Calculated properties

Q: What does DFT-PBEsol give for ZnSe in P63/mmc?
A: The crystal density is 6.466 g/cm^3, the average nearest-neighbour interatomic distance is 2.647 angstrom, the unit-cell parameter a is 3.754 angstrom, the unit-cell edge length c is 6.075 angstrom and the mean distance between the zinc site and the 6 closest atoms is 2.647 angstrom.
As measured, ZnSe (sphalerite, F-43m) has a density of 5.28 g/cm³.

Task: estimate the DFT-PBEsol result for WCoPt2 in P4/mmm (remark: not the ground state).
Answer: crystal density 18.92 g/cm^3, average nearest-neighbour interatomic distance 2.673 angstrom, unit-cell parameter a 3.780 angstrom, unit-cell edge length c 3.888 angstrom and mean distance between the tungsten site and the 12 closest atoms 2.698 angstrom

Q: What does DFT-PBEsol give for AuPdSb4 in P4/mmm?
A: The crystal density is 8.906 g/cm^3, the average nearest-neighbour interatomic distance is 2.859 angstrom, the unit-cell parameter a is 4.702 angstrom, the unit-cell edge length c is 6.666 angstrom and the mean distance between the antimony site and the 10 closest atoms is 3.149 angstrom.

Task: estimate the r2SCAN+D3(BJ) result for C8H6N2O2Se4 in P-1.
Answer: crystal density 2.764 g/cm^3, average nearest-neighbour interatomic distance 1.320 angstrom, unit-cell parameter a 4.692 angstrom, unit cell dimension b 6.004 angstrom, unit-cell edge length c 10.57 angstrom and mean radius of the first coordination shell around the selenium site 1.853 angstrom

Q: What does DFT (r2SCAN) give for CoPtSi4 in P4/mmm?
A: The crystal density is 7.199 g/cm^3, the average nearest-neighbour interatomic distance is 2.343 angstrom, the unit-cell parameter a is 3.821 angstrom, the unit-cell edge length c is 5.789 angstrom and the mean distance between the platinum site and the 8 closest atoms is 2.484 angstrom.

Q: What does rVV10 give for C5H5I3GaN in P21/c?
A: The crystal density is 3.118 g/cm^3, the average nearest-neighbour interatomic distance is 1.467 angstrom, the unit-cell parameter a is 7.079 angstrom, the unit cell dimension b is 16.66 angstrom, the unit-cell edge length c is 10.85 angstrom and the conventional unit cell angle β is 118.1 °.
In experiments on it, a = 23.845, b = 8.523, c = 22.345 Å (single crystal, 123 K, single-crystal X-ray diffraction, on the paper's own axes).

Q: What does DFT-PBEsol give for MgZn5S4Te2 in R3?
A: The crystal density is 4.504 g/cm^3, the average nearest-neighbour interatomic distance is 2.383 angstrom, the unit-cell parameter a is 6.910 angstrom, the unit-cell edge length c is 19.65 angstrom and the mean distance between the magnesium site and the 4 closest atoms is 2.510 angstrom.

Q: What does DFT (r2SCAN) give for NaCl-type OSr?
A: The crystal density is 4.982 g/cm^3, the average nearest-neighbour interatomic distance is 2.585 angstrom, the unit-cell parameter a is 5.169 angstrom and the mean distance between the strontium site and the 6 closest atoms is 2.585 angstrom.
Experimentally, it has a density of 5.04 g/cm³ and a = 5.16 Å (powder, X-ray diffraction).